Calculated properties

We ran r²SCAN molecular dynamics on one impact of a neutral 25 eV Ar atom on NH2- and NH-containing a-Si3N4 in a rearranged atomic configuration (normal impact, in-plane distance from the aim point 1.12 Å for N (depth 4.2 Å) and 0.41 Å for Si (depth 5.2 Å), sample at 0 K, depths referenced to the topmost host atom, negative outward) (remark: the total energy wasn't well conserved; one trajectory, not a mean; a learned potential made the glass) and found that its increase in potential energy at t = 274.4 fs is 5.64 eV.
We ran r²SCAN+rVV10 on monoclinic (P21/c) ZrO2 with Y on 6.25% of the cation sites, Ti on 3.12% of the cation sites and compensating vacancies on 1.56% of the O sites (stress-free, one quasi-random Zr29Y2TiO63 cell) (remark: not checked against measurements) and found that its smallest pseudocubic lattice constant is 5.158 Å, its bpc (apc ≤ bpc ≤ cpc) is 5.227 Å and its longest edge of the pseudocubic cell is 5.304 Å.
We ran r²SCAN+rVV10 on a polar o-phase (Pca21) HfO2 (001) layer between two grounded Si-terminated WSi2 (001) contacts (8 cation planes thick, tetragonal WSi2 strained to fit the film, abrupt single-domain model, polarization counted from cubic fluorite) (remark: not checked against measurements) and found that its fraction of the bulk out-of-plane polarization retained at the center of the film is 114 %.
When LaIr3B2 (P6/mmm) is calculated with r²SCAN, the a is 5.565 Å and the c-axis length is 3.106 Å. Experimentally, it has a = 5.543, c = 3.116 Å (diffraction).
We ran RPBE//rev-vdW-DF2 on SiClF adsorbed on the Co/Si-terminated CoSi(100) surface (remark: the same calculation in rev-vdW-DF2 missed its lab check) and found that its formation energy (gas-phase reference states: HF, SiH4, HCl, H2) is -1.98 eV.
We ran GGA-PBEsol on Gd,Si-codoped polar orthorhombic (Pca2_1) HfO2 with Gd on 12.5% and Si on 6.25% of the cation sites and compensating vacancies on 3.12% of the O sites (zero stress, single Hf26Gd4Si2O62 SQS, single domain, axis 1 ∥ long axis, axis 3 ∥ P (fluorite reference)) (remark: not checked against measurements; the polar phase is strongly distorted; functionals disagree widely) and found that its piezoelectric strain constant d33 is -63.1 pm/V and its piezoelectric strain coefficient d33,f of a laterally clamped film, along c is -36.90 pm/V.
We ran PBE0-D3(BJ) on the gas-phase reaction Al(CH3CH(CH2)CH3)Br2 → AlHBr2 + CH3C(CH2)CH3 (remark: the same calculation in ωB97M-V missed its lab check) and found that its molar reaction enthalpy at 298 K is 124.4 kJ mol⁻¹ and its reaction entropy ΔS at T = 298 K and p = 1 bar is 159 J/(mol K).
We ran rev-vdW-DF2 on substitutional N at the Ti site 1.8 Å below the Si-terminated C54-TiSi2(111) surface (axis convention a < b < c, N relaxes away from the substitutional site) (remark: the clean surface is partly reconstructed; metastable, as the impurity lies over 1 eV lower away from the site) and found that its perpendicular height of nitrogen measured from the outermost atoms of the clean surface is -2.58 Å, its N offset from the lattice site is 1.46 Å, its distance between N and the closest Si atom is 1.82 Å, its net charge on nitrogen (Bader partitioning) is -2.09 e and its maximum host-atom displacement is 0.34 Å.
We ran scalar-relativistic r²SCAN on a free pair of neutral strontium and technetium atoms (lowest state found, repulsive part of V(R), classical collision of moving Tc with stationary Sr, lab-frame projectile energy) (remark: not checked against measurements) and found that its elastic stopping cross section at 212 eV is 492 eV Å², its elastic stopping cross section at 635 eV is 960 eV Å², its elastic stopping cross section at 2117 eV is 1780 eV Å² and its elastic stopping cross section at 6352 eV is 2770 eV Å².
We ran LAK on Li3Pb (Fm-3m) (r²SCAN geometry) and found that its G/A (ballistic) across (001) is 0.578 ×10¹⁵ S/m², its G/A (ballistic) across (110) is 0.586 ×10¹⁵ S/m² and its G/A (ballistic) across (111) is 0.592 ×10¹⁵ S/m².
When gaseous [InF3]2 (name: indium trifluoride dimer) is calculated with ωB97M-V without VV10//ωB97X-D3(BJ), the permanent dipole moment (PDM) is 0.00 D.
We ran LAK + Boltzmann transport with a constant relaxation time on ThCr2Si2-type ScCo2Si2 (r²SCAN geometry) (remark: the same calculation in r2SCAN missed its lab check on Hall coefficients for a constant mean free path; a component's sign depends on the scattering that is assumed) and found that its 295 K ordinary Hall coeff. (low field, B along a, − for electrons, + for holes) is 4.89 ×10⁻¹⁰ m³/C, its low-field ordinary Hall coeff. (295 K, B ∥ c, n-type negative) is 2.60 ×10⁻¹⁰ m³/C and its direction-averaged initial slope dρ_H/dB of the ordinary Hall resistivity at 295 K (negative if electron-like) is 4.13 ×10⁻¹⁰ m³/C.